{"formula": "Mo4As3P", "sg": "C2, #5", "case": "+1% equibiaxial strain in (100)", "xc": "DFT-LDA", "lattice constant a [Å]": 4.609, "lattice constant b [Å]": 11.46, "lattice constant c [Å]": 4.681, "density [g/cm³]": 8.590, "mean distance to the nearest neighbour [Å]": 2.478, "shortest distance from Mo to its first shell of neighbours [Å]": 2.464}
{"formula": "HgGeMgO3", "sg": "Pmm2, #25", "case": "at a pressure of 12 GPa", "xc": "r2SCAN meta-GGA", "lattice constant a [Å]": 3.096, "lattice constant b [Å]": 13.64, "lattice constant c [Å]": 3.323, "density [g/cm³]": 8.177, "mean distance to the nearest neighbour [Å]": 2.053, "mean distance from the Ge site to its 5 nearest neighbours [Å]": 2.294}
{"formula": "MoWTe4", "case": "free-standing 2D crystal", "xc": "DFT (PBE)", "lattice constant a [Å]": 3.548, "lattice constant b [Å]": 6.146, "mean distance to the nearest neighbour [Å]": 2.731, "height between the outermost atoms [Å]": 3.619, "shortest distance from Te to its first shell of neighbours [Å]": 2.730, "longest distance from Te to its first shell of neighbours [Å]": 2.735}
{"formula": "Au", "sg": "Fm-3m", "case": "at 8 GPa", "lab value": "Au (Fm-3m) at ambient pressure: density = 19.32 g/cm³ (cast); Au (fcc, Fm-3m) at ambient pressure: a = 4.079 Å (298 K, X-ray diffraction)", "xc": "DFT (PBEsol)", "lattice constant a [Å]": 4.025, "density [g/cm³]": 20.06, "mean distance to the nearest neighbour [Å]": 2.846, "shortest distance from Au to its first shell of neighbours [Å]": 2.846, "longest distance from Au to its first shell of neighbours [Å]": 2.846, "change in volume [%]": -4.000}
{"formula": "AlGaS3", "sg": "Cc, #9", "case": "+0.75% equibiaxial strain in (001)", "xc": "r2SCAN meta-GGA", "lattice constant a [Å]": 11.34, "lattice constant b [Å]": 6.514, "lattice constant c [Å]": 7.030, "density [g/cm³]": 2.893, "mean distance to the nearest neighbour [Å]": 2.232, "shortest distance from Al to its first shell of neighbours [Å]": 2.185}
{"formula": "SrMg2Bi2", "sg": "P-3m1", "case": "+1.2% uniaxial strain along [11-20]", "xc": "DFT (PBEsol)", "lattice constant a [Å]": 4.795, "lattice constant c [Å]": 7.866, "density [g/cm³]": 5.832, "mean distance to the nearest neighbour [Å]": 3.025, "shortest distance from Bi to its first shell of neighbours [Å]": 2.932, "longest distance from Bi to its first shell of neighbours [Å]": 2.962}
{"formula": "L12 Pd3La", "sg": "Pm-3m, #221", "lab value": "a = 4.234 Å (diffraction)", "xc": "DFT (PBEsol)", "lattice constant a [Å]": 4.150, "density [g/cm³]": 10.64, "mean distance to the nearest neighbour [Å]": 2.935, "shortest distance from La to its first shell of neighbours [Å]": 2.935, "longest distance from La to its first shell of neighbours [Å]": 2.935}
{"formula": "Mn2CaAs2", "sg": "P-3m1, #164", "lab value": "a = 4.239, c = 7.027 Å (X-ray diffraction)", "xc": "DFT (PBE)", "lattice constant a [Å]": 4.159, "lattice constant c [Å]": 6.963, "density [g/cm³]": 4.773, "mean distance to the nearest neighbour [Å]": 2.556, "shortest distance from Ca to its first shell of neighbours [Å]": 3.022, "longest distance from Ca to its first shell of neighbours [Å]": 3.022}
{"formula": "Sn2SSe", "sg": "Pmm2, #25", "case": "-0.75% [001] uniaxial strain", "xc": "DFT (PBE)", "lattice constant a [Å]": 4.211, "lattice constant b [Å]": 5.967, "lattice constant c [Å]": 4.265, "density [g/cm³]": 5.398, "mean distance to the nearest neighbour [Å]": 2.862, "shortest distance from Sn to its first shell of neighbours [Å]": 2.783}
{"formula": "W5GeSi9", "sg": "Fmm2, #42", "xc": "DFT (PBE)", "lattice constant a [Å]": 4.587, "lattice constant b [Å]": 22.93, "lattice constant c [Å]": 7.904, "density [g/cm³]": 9.945, "mean distance to the nearest neighbour [Å]": 2.611}
{"formula": "BaSi", "sg": "Cmcm, #63", "case": "+3% equibiaxial strain in (001)", "lab value": "BaSi (Cmcm): a = 5.028, b = 11.929, c = 4.131 Å (diffraction, on the paper's own axes); unstrained BaSi (Cmcm): density = 4.433 g/cm³ (X-ray)", "xc": "DFT (PBEsol)", "lattice constant a [Å]": 5.130, "lattice constant b [Å]": 12.32, "lattice constant c [Å]": 4.042, "density [g/cm³]": 4.301, "mean distance to the nearest neighbour [Å]": 2.940, "shortest distance from Ba to its first shell of neighbours [Å]": 3.414}
{"formula": "Ga2InAs2Sb", "sg": "P3m1, #156", "case": "-2.4% [1-100] uniaxial strain", "xc": "DFT (PBEsol)", "lattice constant a [Å]": 4.135, "lattice constant c [Å]": 10.47, "density [g/cm³]": 5.542, "mean distance to the nearest neighbour [Å]": 2.533, "shortest distance from Ga to its first shell of neighbours [Å]": 2.466, "longest distance from Ga to its first shell of neighbours [Å]": 2.647}
{"formula": "Ni3Ag3Sn2", "sg": "Pm", "case": "+1.6% uniaxial strain along [100]", "xc": "DFT (PBEsol)", "lattice constant a [Å]": 5.308, "lattice constant b [Å]": 4.309, "lattice constant c [Å]": 5.422, "density [g/cm³]": 9.886, "mean distance to the nearest neighbour [Å]": 2.584, "shortest distance from Ni to its first shell of neighbours [Å]": 2.498}
{"formula": "Cs2SnGeBr3Cl3", "sg": "Pmmm", "case": "-3% biaxial strain in the (001) plane", "xc": "DFT (PBEsol)", "lattice constant a [Å]": 5.313, "lattice constant b [Å]": 5.465, "lattice constant c [Å]": 10.81, "density [g/cm³]": 4.249, "mean distance to the nearest neighbour [Å]": 2.881, "shortest distance from Cl to its first shell of neighbours [Å]": 2.618}
{"formula": "HfZrSn2Se8", "case": "sheet, +2.4% uniaxial strain in its plane, at right angles to a shortest lattice vector", "xc": "DFT (PBEsol)", "remark": "doubtful: the k-mesh, or the interpolation on it, may be too coarse", "lattice constant a [Å]": 7.348, "mean distance to the nearest neighbour [Å]": 2.677, "height between the outermost atoms [Å]": 3.179, "transverse strain in the plane [%]": -1.705}
{"formula": "orthorhombic PtSi", "sg": "Pnma", "case": "+2% uniaxial strain along [001]", "lab value": "PtSi (Pnma): a = 5.61, b = 3.6, c = 5.95 Å (powder, X-ray diffraction, on the paper's own axes); unstrained PtSi (orthorhombic, Pnma): density = 12.4 g/cm³ (298 K)", "xc": "DFT (PBEsol)", "lattice constant a [Å]": 5.563, "lattice constant b [Å]": 3.577, "lattice constant c [Å]": 6.046, "density [g/cm³]": 12.32, "mean distance to the nearest neighbour [Å]": 2.428, "shortest distance from Pt to its first shell of neighbours [Å]": 2.428}
{"formula": "Ni2Pt2GeSi3", "sg": "Pm, #6", "xc": "DFT (PBEsol)", "lattice constant a [Å]": 5.394, "lattice constant b [Å]": 3.463, "lattice constant c [Å]": 5.831, "density [g/cm³]": 10.13, "mean distance to the nearest neighbour [Å]": 2.344, "β of the conventional cell [°]": 90.22}
{"formula": "VTaO4", "sg": "Cmmm", "xc": "DFT (PBE)", "lattice constant a [Å]": 6.617, "lattice constant b [Å]": 6.742, "lattice constant c [Å]": 3.036, "density [g/cm³]": 7.255, "mean distance to the nearest neighbour [Å]": 2.003, "shortest distance from V to its first shell of neighbours [Å]": 2.007}
{"formula": "columbite Nb2CaO6", "lab value": "a = 14.926, b = 5.752, c = 5.204 Å (diffraction, on the paper's own axes), density = 4.76 g/cm³ (from XRD lattice parameters)", "xc": "DFT-LDA", "lattice constant a [Å]": 14.85, "lattice constant b [Å]": 5.639, "lattice constant c [Å]": 5.153, "density [g/cm³]": 4.955, "mean distance to the nearest neighbour [Å]": 1.905, "shortest distance from O to its first shell of neighbours [Å]": 1.782}
{"formula": "LaY", "sg": "R3m", "case": "-0.5% biaxial strain in the (0001) plane", "xc": "r2SCAN meta-GGA", "lattice constant a [Å]": 3.685, "lattice constant c [Å]": 53.44, "density [g/cm³]": 5.417, "mean distance to the nearest neighbour [Å]": 3.613, "shortest distance from La to its first shell of neighbours [Å]": 3.629, "longest distance from La to its first shell of neighbours [Å]": 3.769}
{"formula": "Ni2AsBi", "sg": "P-6m2, #187", "case": "-0.75% equibiaxial strain in (0001)", "xc": "DFT (PBEsol)", "lattice constant a [Å]": 3.784, "lattice constant c [Å]": 5.263, "density [g/cm³]": 10.21, "mean distance to the nearest neighbour [Å]": 2.466, "shortest distance from As to its first shell of neighbours [Å]": 2.487, "longest distance from As to its first shell of neighbours [Å]": 2.487}
{"formula": "TaMn2Si2", "sg": "Pbcm, #57", "xc": "DFT (PBE)", "lattice constant a [Å]": 7.338, "lattice constant b [Å]": 7.093, "lattice constant c [Å]": 4.941}
{"formula": "Mo3Nb3C4", "sg": "P4mm, #99", "xc": "r2SCAN meta-GGA", "lattice constant a [Å]": 3.133, "lattice constant c [Å]": 12.53, "density [g/cm³]": 8.296, "mean distance to the nearest neighbour [Å]": 2.104, "shortest distance from C to its first shell of neighbours [Å]": 2.049, "longest distance from C to its first shell of neighbours [Å]": 2.216}
{"formula": "CuK5Se3", "sg": "P-62m, #189", "case": "+0.75% equibiaxial strain in (0001)", "xc": "DFT (PBEsol)", "lattice constant a [Å]": 8.704, "lattice constant c [Å]": 4.835, "density [g/cm³]": 2.596, "mean distance to the nearest neighbour [Å]": 2.870, "shortest distance from Se to its first shell of neighbours [Å]": 2.399, "longest distance from Se to its first shell of neighbours [Å]": 2.399}